Computed values

(100)-oriented Hf3Ge2 surface (#127), 3.6 Å thick film by PBEsol → average DOS within approximately ±0.2 eV of the Fermi level 1.398 states/eV per atom
nevskite (BiSe) (#164), Cl replacing Se (site 1 of 3), 1 out of 18 by PBE+D3(BJ) → energy of substitution -0.10 eV
MoWSe4 (#187) by r²SCAN+D3(BJ) → computed width of the largest electronic gap close to EF 1.011 eV, computed energy gap between occupied and unoccupied states 1.011 eV [expt.: Mo0.5W0.5Se2 (monolayer, P63/mmc): optical gap = 1.65 eV (monolayer, 12 K, photoluminescence)]
TiZrMgO5 (#38) by PBEsol → mean atomic volume 12.4 Å³ per atom
(010)-oriented MoPt2-type Pt2V surface, 7.6 Å thick film by PBE → average DOS within approximately ±0.2 eV of the Fermi level 1.113 states/eV per atom
MnAsS3, two-dimensional crystal by r²SCAN (remark: not the ground state; doubtful) → WF 4.87 eV
CoAg (P-6m2), (11-20) surface, 6.6 Å film by LDA → surface energy σ 1.43 J/m^2
(11-20)-oriented NbTiC2 surface (#166), 6.2 Å thick film by rSCAN → computed bandgap 0.00 eV
(001)-oriented body-centered cubic Ta surface, 11.5 Å thick film by AM05 → average DOS within approximately ±0.2 eV of the Fermi level 1.085 states/eV per atom
LT-PtTiGe, Bi replacing Ge, 1 out of 8 by PBE → energy of substitution 1.93 eV
In2ScYN4 (#166), neutral Sc-on-Y antisite, 32-atom simulation cell by PBEsol → computed width of the largest electronic gap close to EF 1.631 eV, computed energy gap between occupied and unoccupied states 1.631 eV
PtBaP (#198), Se replacing P, 1 out of 16 by LDA → average DOS within approximately ±0.4 eV of the Fermi level 0.395 states/eV per atom